When Mn6IrPt (space group P-6m2, #187) (under biaxial strain of +1.5% in the (0001) plane) is calculated with DFT-PBEsol, the density of states at the Fermi energy is 0.803 states/eV per atom. When ZrNbN2 (space group P3m1, #156) is calculated with rSCAN, the density of states at the Fermi energy is 0.754 states/eV per atom and the mean carrier speed at the Fermi energy is 2.769 10⁵ m/s. We ran DFT-PBEsol on body-centered cubic nickel and found that its density of states at the Fermi energy is 1.564 states/eV per atom, its mean carrier speed at the Fermi energy is 2.918 10⁵ m/s, its spin polarization near the Fermi level is -56.16 % and its highest spin magnetic moment among all atomic sites is 0.549 μ_B. Experimentally, Ni (Fm-3m) has an ordered moment of 0.62 μB (for Ni, neutron scattering). When Ni2AgSn (space group Fm-3m, #225) (under biaxial strain of +1.6% in the (111) plane) is calculated with DFT-PBE, the density of states at the Fermi energy is 0.603 states/eV per atom, the mean carrier speed at the Fermi energy is 5.930 10⁵ m/s, the elastic strain energy is 5.450 meV per atom and the mean in-plane stress (negative in compression) is 3.687 GPa. When TlAuNP (space group R3m, #160) (under an applied pressure of 3 GPa) is calculated with DFT-PBE, the density of states at the Fermi energy is 0.578 states/eV per atom. We ran LAK on MnWSb2 (space group P-3m1, #164) (under an applied pressure of 3 GPa) (remark: doubtful: the k-mesh, or the interpolation on it, may be too coarse) and found that its density of states at the Fermi energy is 0.947 states/eV per atom, its mean carrier speed at the Fermi energy is 2.931 10⁵ m/s and its spin polarization near the Fermi level is -27.42 %. We ran rev-vdW-DF2 on NaCl-type cadmium telluride and found that its density of states at the Fermi energy is 0.534 states/eV per atom, its mean carrier speed at the Fermi energy is 4.973 10⁵ m/s, its shear modulus (VRH average) is 20.78 GPa, its Hill Young's modulus EH is 54.53 GPa, its elastic stiffness coefficient c11 is 92.10 GPa and its elastic stiffness coefficient c12 is 26.55 GPa. Experiment gives CdTe (F-43m) a shear modulus of 14.2 GPa. Experiment gives CdTe (zincblende, F-43m) a Young's modulus of 37 GPa. We ran DFT-PBEsol on VB (vanadium monoboride) (space group Fm-3m, #225) and found that its density of states at the Fermi energy is 0.260 states/eV per atom and its mean carrier speed at the Fermi energy is 4.386 10⁵ m/s. We ran DFT-PBEsol on B2 NiMn and found that its density of states at the Fermi energy is 0.795 states/eV per atom, its mean carrier speed at the Fermi energy is 3.543 10⁵ m/s, its spin polarization near the Fermi level is -69.58 % and its highest spin magnetic moment among all atomic sites is 3.416 μ_B. We ran DFT-r2SCAN on FeIr3Sn4 (space group R3, #146) (remark: not the ground state) and found that its density of states at the Fermi energy is 0.467 states/eV per atom, its spin polarization near the Fermi level is -44.09 % and its highest spin magnetic moment among all atomic sites is 2.224 μ_B. We ran DFT-PBE on NbSiGeC (space group R3m, #160) and found that its density of states at the Fermi energy is 0.582 states/eV per atom and its mean carrier speed at the Fermi energy is 4.486 10⁵ m/s. When W2AlNi (space group Pmm2, #25) (under an applied pressure of 8 GPa) is calculated with DFT-PBE, the density of states at the Fermi energy is 1.000 states/eV per atom and the mean carrier speed at the Fermi energy is 2.533 10⁵ m/s.